DFT results

When MgAg8Sn2 (C2/m) is calculated with PBEsol, the compression modulus is 95 GPa. We ran HSE06 on Cu8SnGe (P422) and found that its compression modulus is 101 GPa. We ran PET-OMat-S+D3(BJ) (machine-learned potential) on BaCaAs2 (P-6m2) and found that its compression modulus is 40 GPa. When CoPt2Pd2 (I4/mmm) is calculated with EAM (force field), the compression modulus is 240 GPa. We ran PBEsol on Zr6RuIn2 (P-62m) and found that its compression modulus is 110 GPa. We ran PET-MAD-S 1.6 (machine-learned potential) on AuCu3In (Imma) and found that its compression modulus is 115 GPa. When MgZr3Ir2NiAlGa (Pm) is calculated with SevenNet-0 (machine-learned potential), the compression modulus is 120 GPa. When VMnCoPt (P-1) is calculated with r2SCAN (remark: doubtful), the compression modulus is 162 GPa. We ran PET-OMAD-S (machine-learned potential) on Na2LiCa6N3Se3 (C2/m) and found that its compression modulus is 56 GPa. When TaNb6Ru7 (C2/m) is calculated with PBEsol, the compression modulus is 255 GPa. When In3Ga3AsP5 (Pm) is calculated with HSE06, the compression modulus is 69 GPa. When Ba4SnSi3Ge4 (P1) is calculated with PET-OMat-S (machine-learned potential), the compression modulus is 41 GPa. When Zr5Ga3 (I4/mcm) is calculated with PBEsol, the compression modulus is 118 GPa. We ran GFN1-xTB (tight binding) on 3R-WS2 (R3m) (remark: doubtful: it relaxed to a cell whose proportions differ from the given one's by over 8%) and found that its compression modulus is 62 GPa. Experimentally, WS2 (P63/mmc) has a bulk modulus of 61 GPa. When Fe5Co4Ni (P4/m) is calculated with PBEsol, the compression modulus is 216 GPa. When Fe2Co2Ni3Au5 (Cm) is calculated with EAM (force field), the compression modulus is 147 GPa. We ran SevenNet-0 (machine-learned potential) on La2Cu2O5 (C2/m) and found that its compression modulus is 106 GPa. We ran SevenNet-0 (machine-learned potential) on BeHg4S5 (I-4) and found that its compression modulus is 52 GPa. We ran rev-vdW-DF2 on Ge2SeTe (Pmc21) and found that its compression modulus is 27 GPa. Experimentally, Ge2SeTe (alloy, R3m) has a bulk modulus of 43 GPa (synchrotron powder XRD in a diamond anvil cell). When CsRbCd2SbAs (Imm2) is calculated with PBEsol, the compression modulus is 20 GPa. When Zn2SiGeP4 (I-4) is calculated with MACE-MPA-0 (machine-learned potential), the compression modulus is 84 GPa. We ran r2SCAN on Cd3ZnSTe2Se (Pm) and found that its compression modulus is 48 GPa. When FeIrPt6 (I4/mmm) is calculated with r2SCAN, the compression modulus is 268 GPa. When Mg3RhZn8 (R3m) is calculated with PET-MAD-S 1.6 (machine-learned potential), the compression modulus is 81 GPa.